With DFT (r2SCAN), we obtain for Co5Pt4H (I-4m2) a formation enthalpy of -0.06 eV/atom.

Calculations on LiVF3 (Pmn2_1) with r2SCAN+U yield a formation enthalpy of -3.04 eV/atom.

With DFT (r2SCAN), we obtain for LiCoSn4 (I4/mcm) a theoretical density of 7.46 g/cm³, a ΔE vs. competing phases of 65 meV atom⁻¹, a cohesive energy of the solid of 3.27 eV/atom and a total density of states (TDOS) at EF of 0.24 per eV per atom.

Calculations on Sr3CaO4 (Cmmm) with AFQMC on cohesion (against r2SCAN+rVV10) yield an auxiliary-field quantum Monte Carlo correction to the cohesive energy of -0.24 eV/atom.

Calculations on SrSb2O4 (C2) with r2SCAN+rVV10 yield a computed minimum direct band gap of 1.88 eV.

With r2SCAN+U, we obtain for KMgCr2F9 (P3m1) a computed minimum direct band gap of 3.81 eV.

With hybrid DFT (HSE06), we obtain for HfZr2O5Te (Pmmn) a computed band-gap energy of 1.38 eV.

With r2SCAN+rVV10, we obtain for Sn2(BF4)F3 (P1) a theoretical density of 4.45 g/cm³ and a cohesive energy of the solid of 4.66 eV/atom.

With hybrid DFT (HSE06), we obtain for KTlS2 (I4/mcm) a computed minimum direct band gap of 2.44 eV, a theoretical density of 4.76 g/cm³ and a ΔE vs. competing phases of 25 meV atom⁻¹.

With DFT (r2SCAN), we obtain for Pd3Tl3S2 (P-3m1) a volume per atom of 28.0 Å³/atom.

Calculations on RbCd4As3 (R-3m) with DFT (PBE) yield a formation enthalpy of -0.25 eV/atom.

With DFT (PBE), we obtain for Li5MnO4 (C2/m) a volume per atom of 9.9 Å³/atom.

With DFT (r2SCAN), we obtain for Ni3AlH (Pm-3m) a volume per atom of 9.2 Å³/atom.

With DFT (PBE), we obtain for Re2B (Pnma) a volume per atom of 11.9 Å³/atom.

In the lab, BaZn3V2O8(OH)2 (R-3m) shows a volume of 12.01 Å³/atom (293 K, diffraction). With DFT (r2SCAN), we obtain for BaZn3V2O8(OH)2 (R-3m) a volume per atom of 11.8 Å³/atom.

Calculations on K2FeO3 (Cmcm) with DFT (r2SCAN) yield a volume per atom of 17.8 Å³/atom.